Calculated properties

VNi in Cmmm | SevenNet-0 (machine-learned potential) | volume per atom: 11.8 Å3/atom
Li2PbMnCl6 in R-3 | DFT-HSE06 | volume per atom: 24.4 Å3/atom
Cu2Al3 in C2/m | DFT-PBEsol | volume per atom: 13.8 Å3/atom
CsSrCaO6I in R3 | DFT-PBEsol | volume per atom: 16.9 Å3/atom
Ag2GaAlO4 in I-4 | MACE-MPA-0 (machine-learned potential) | volume per atom: 13.7 Å3/atom
FeCoNi3 in R3m | PET-OMat-S (machine-learned potential) | volume per atom: 10.9 Å3/atom
Ca2ScTaO6 in Fm-3m | DFT-HSE06 | volume per atom: 12.9 Å3/atom
RhPt2Ni2Al5 in P4/mmm | PET-OMat-S (machine-learned potential) | volume per atom: 13.4 Å3/atom
CdNb2O6 in Amm2 | SG4 | volume per atom: 19.6 Å3/atom
NiBi4 in P4/nbm | DFT-PBEsol | volume per atom: 26.3 Å3/atom
Cs2PbF6 in P-3m1 | DFT-r2SCAN | volume per atom: 19.9 Å3/atom
Ag5Al4 in I4/mmm | EAM (force field) | volume per atom: 16.7 Å3/atom
MoAl in P4/nmm | HISS | volume per atom: 15.0 Å3/atom
VWO5 in P4/n | DFT-PBEsol | volume per atom: 13.7 Å3/atom
Na2PtO3 in C2/m | MS-PBEl | volume per atom: 11.5 Å3/atom; vs experiment: Na2PtO3 (C2/c): volume = 11.23 Å³/atom (diffraction)
ε-Ti2N in P42/mnm | PET-OMat-S (machine-learned potential) | volume per atom: 12.4 Å3/atom; vs experiment: volume = 12.37 Å³/atom (diffraction)
Mg2NiGa3 in Cmcm | DFT-r2SCAN | volume per atom: 15.9 Å3/atom
RuRh3 in I4/mmm | PET-OMat-S (machine-learned potential) | volume per atom: 14.0 Å3/atom
In2HfSiO7 in Cm | MACE-MPA-0 (machine-learned potential) | volume per atom: 14.1 Å3/atom
CaMgGe in P4/nmm | DFT-r2SCAN | volume per atom: 23.6 Å3/atom
Ir4CuAuZn6 in C2/m | DFT-HSE06 | volume per atom: 13.8 Å3/atom
HgZn2Te3 in Imm2 | Stillinger-Weber (force field) | volume per atom: 30.1 Å3/atom
V3Cr5 in P4/mmm | DFT-PBEsol | volume per atom: 11.7 Å3/atom
GdAuSn in P63mc | DFT-r2SCAN | volume per atom: 23.9 Å3/atom